{"compound": "O4SnZr", "space_group": "#13", "method": "AFQMC on the volume (with the RPA's size correction and r²SCAN's curve)", "AFQMC atomic volume [Å^3/atom]": 11.99, "AFQMC bulk modulus [GPa]": 162.5}
{"compound": "CdLiO2Rb", "space_group": "#12", "method": "AFQMC on the volume (with the RPA's size correction)", "AFQMC atomic volume [Å^3/atom]": 15.51, "volume correction ΔV/V from AFQMC [%]": -1.1, "AFQMC bulk modulus [GPa]": 52.8}
{"compound": "BaMg2O3", "space_group": "#36", "method": "AFQMC on the volume (with the RPA's size correction)", "AFQMC atomic volume [Å^3/atom]": 15.16, "volume correction ΔV/V from AFQMC [%]": 0.5, "AFQMC bulk modulus [GPa]": 87.1}
{"compound": "GeSi2O6", "space_group": "C2/c", "method": "AFQMC on the volume (with the RPA's size correction and r²SCAN's curve)", "AFQMC atomic volume [Å^3/atom]": 13.71}
{"compound": "Cs3F6Y", "space_group": "#139", "expt.": "volume = 23.21 Å³/atom (diffraction)", "method": "AFQMC on the volume (with the RPA's size correction)", "AFQMC atomic volume [Å^3/atom]": 24.63, "volume correction ΔV/V from AFQMC [%]": -2.6}
{"compound": "TiSnO4", "space_group": "P-421m", "method": "AFQMC on the volume (with the RPA's size correction)", "AFQMC atomic volume [Å^3/atom]": 11.14, "volume correction ΔV/V from AFQMC [%]": -1.1, "AFQMC bulk modulus [GPa]": 224.7}
{"compound": "rubidium hexafluoroniobate (RbNbF6)", "space_group": "#148", "method": "AFQMC on the volume (with the RPA's size correction)", "AFQMC atomic volume [Å^3/atom]": 16.06, "volume correction ΔV/V from AFQMC [%]": -0.9}